Simulation summary

compound, space group, case, theory, remark, average volume per atom [Å³ per atom], measured
MgTe, P4/nmm, -, MACE-MPA-0+D3(BJ) (machine-learned potential), doubtful: it relaxed to a cell whose proportions differ from the given one's by over 8%, 29.3, MgTe (P63mc): volume = 32.42 Å³/atom (diffraction)
Hf3ZrGe4Sb4, "I4mm, tetragonal", external pressure of 4 GPa, HSE06, -, 20.0, -
CdPt5As, "P4/mmm, tetragonal", -, PBEsol, -, 16.1, -
CdIr2Sn2, P-3m1, +3% biaxial strain in the (0001) plane, HISS, -, 19.7, -
strontium thioaluminate (SrAl2S4), "I422, tetragonal", (110) in-plane biaxial strain of +0.8%, HSE06, -, 23.9, -
HfNF, "R-3m, rhombohedral", -, optB88-vdW, -, 11.5, -
Ca3PbS4, "P4/mmm, tetragonal", external pressure of 4 GPa, r2SCAN, -, 22.8, -
Hf3CN2, "Immm, orthorhombic", -, PBEsol, -, 11.7, -
LuNi4Sn, "F-43m, cubic", -, HSE12s, -, 13.9, volume = 14.18 Å³/atom (diffraction)
Ba3CaAg4Sn4, C2, -, MACE-MPA-0 (machine-learned potential), -, 29.4, -
NaCuAsO4, "I-4, tetragonal", -, HSE06, -, 14.3, "NaCuAsO4 (P21/c): volume = 12.06 Å³/atom (293 K, diffraction)"
CsCdGaCl6, "P312, trigonal", -, PBEsol, -, 31.3, -
Ba4LiZn, "P4/mmm, tetragonal", -, PBEsol, -, 42.6, -
ScNiAl2, Cmcm, -, PBEsol, -, 15.6, -
1T-PdSe2, P-3m1, -, SCAN+rVV10, -, 19.9, PdSe2 (Pbca): volume = 21.20 Å³/atom (diffraction)
HfTi2N, "Cmmm, orthorhombic", -, HSE06, -, 14.8, -